Formula & Symmetry & Case & Functional & Remark & Result & expt. \\
\hline
CaN$_2$Sn$_2$Sr$_2$ & P2$_1$/m & - & anisotropic Eliashberg theory in PBEsol & - & anisotropic Eliashberg T$_c$ 0.0 K & - \\
Al$_8$Ca$_3$Mg & R3m & - & r2SCAN meta-GGA & - & density ρ 2.43 g cm⁻³; decomposition energy ΔE$_d$ (compound minus competing phases) 8 meV per atom; cohesive energy 3.33 eV atom⁻¹; electronic density of states at the Fermi level N(E$_F$) 0.43 per eV per atom & - \\
Pt$_2$Sn$_3$ & P6$_3$/mmc & - & r2SCAN meta-GGA & - & shear modulus 35 GPa; elastic modulus (E) 97 GPa & - \\
La2ThSe5 & Pnma & - & r2SCAN meta-GGA & - & density ρ 6.81 g cm⁻³; decomposition energy ΔE$_d$ (compound minus competing phases) -39 meV per atom; cohesive energy 5.57 eV atom⁻¹ & - \\
YInO3 & Pnma & - & HSE06 hybrid DFT & - & ε(0) 37.5 & YInO3 (hexagonal, P63cm): static permittivity = 10 (298 K, impedance analysis) \\
CaGe$_2$O$_{10}$SrTi$_2$ & P2$_1$ & - & r2SCAN+rVV10 & - & density ρ 4.47 g cm⁻³; decomposition energy ΔE$_d$ (compound minus competing phases) 1 meV per atom; cohesive energy 6.08 eV atom⁻¹ & - \\
Se$_4$SnTeTl$_2$ & I4/mcm & - & r2SCAN+rVV10 with independent particles and HSE06's gap, where absorption reaches 1 per μm & - & photon energy at which the absorption coefficient reaches 1 μm⁻¹ 0.73 eV & - \\
ReTe2 & P-1 & - & r2SCAN+rVV10 & - & lattice contribution to the thermal conductivity at room temperature, maximized over direction (Boltzmann equation, r2SCAN functional) 23.44 W/(m·K) & - \\
AlMg$_2$N$_4$Sb & Pmn2$_1$ & - & HSE06 hybrid DFT & - & HSE06 lattice thermal conductivity in the a direction at room temperature from the phonon BTE 63.37 W/(m·K); κ$_L$ along b at room temperature (BTE, HSE06) 46.20 W/(m·K); κ$_L$,c (300 K, BTE, HSE06) 59.98 W/(m·K); MFP below which phonons contribute 50% of κ$_{lat}$ at room temperature (HSE06, BTE) 366.7 nm; mean phonon thermal conductivity κ$_{ph}$ at room temperature for isotopically pure material (Boltzmann transport, HSE06) 58.74 W/(m·K); relative weight of the four-phonon channel in the scattering of phonons that carry heat, from HSE06-based Boltzmann transport at room temperature 1.9 % & - \\
SrCoGa4 & Pmma & (102) surface, no spin & r2SCAN meta-GGA & - & E$_{surf}$ 1.05 J/m² & - \\
Co$_3$Fe$_2$Ge & P$\bar{3}$m1 & - & r2SCAN meta-GGA & - & net magnetic moment μ 1.82 μB per atom & - \\
MnSe$_4$SnTl$_2$ & I$\bar{4}$2m & - & r2SCAN meta-GGA & - & shear modulus 13 GPa; elastic modulus (E) 35 GPa & - \\
Sr3Ge2O7 & I4/mmm & - & HSE06 hybrid DFT & - & calculated smallest direct gap 4.04 eV & - \\
Rh$_3$Se$_8$ & R$\bar{3}$ & - & r2SCAN meta-GGA & - & cell volume per atom 19.8 Å3/atom & volume = 19.29 Å³/atom (diffraction) \\
Ba$_3$CaSi$_8$ & R32 & - & r2SCAN meta-GGA & - & B$_0$ 59 GPa & - \\
Pm6CdIn5 & Immm & - & r2SCAN meta-GGA & 4f moments left out & net magnetic moment μ 0.00 μB per atom & - \\
Mo$_2$O$_6$V & Pmn2$_1$ & - & r2SCAN+U & - & shear modulus 105 GPa; elastic modulus (E) 276 GPa & - \\
Ta4MoC4 & P3m1 & - & r2SCAN meta-GGA & - & enthalpy of formation -0.59 eV atom⁻¹ & - \\
Li$_2$Se$_4$SiZn & I$\bar{4}$ & - & r2SCANh & without LO-TO splitting & highest Γ-point phonon frequency 420 1/cm & - \\
Ca$_5$MnO$_6$ & C2/m & temperature: 300, grain: 20, mass of: Mn, mass: 20.0 & Boltzmann equation in r2SCAN+U, with Mn's mass set to 20 & without scattering by spins & κ$_l$,avg (300 K, BTE, r2SCAN+U, mass of one element modified) 7.47 W/(m·K); lattice thermal conductivity along the most conductive direction at room temperature from the Boltzmann transport equation (r2SCAN+U, atomic mass of one element changed) 8.86 W/(m·K); r2SCAN+U BTE phonon thermal conductivity κ$_{ph}$ in the direction of poorest heat conduction at room temperature, with one element's atomic mass changed 6.39 W/(m·K); r²SCAN+U Boltzmann-transport phonon thermal conductivity anisotropy factor (maximum/minimum) at room temperature with one element's atomic mass altered 1.39; mean lattice thermal conductivity κ$_l$ at room temperature with all elements monoisotopic and one assigned a different mass (Boltzmann transport, r2SCAN with a Hubbard U) 7.52 W/(m·K); a-axis lattice thermal conductivity at room temperature (BTE, r2SCAN+U, atomic mass of one element modified) 6.56 W/(m·K) & - \\
Ge$_4$SSe$_3$ & P$\bar{1}$ & - & AMSET without the carriers' screening of phonons (r2SCAN's bands fitted to HSE06's, with spin-orbit coupling) & - & S (AMSET, p = 10¹⁹ cm⁻³, T = 600 K) 447 μV K⁻¹; inverse hole lifetime due to polar phonons in the impurity-free crystal at 600 K 111.9 per ps; relative contribution of polar optical phonons to hole scattering in the pure crystal at 600 K 87 %; p-type conductivity at p = 10¹⁹ cm⁻³ and 600 K (AMSET) 22 S/cm & - \\
Bi$_2$O$_6$Sr & P$\bar{3}$1m & - & HSE06 with spin-orbit coupling where it matters, over all directions & - & effective mass of electrons 0.43 m_0 & - \\
DyTh₃Pd₁₂ & P4/mmm & - & r2SCAN meta-GGA & - & enthalpy of formation -0.97 eV atom⁻¹ & - \\
Ag$_2$AsCuTe$_4$ & I$\bar{4}$2m & - & r2SCAN+rVV10 & - & enthalpy of formation 0.03 eV atom⁻¹ & - \\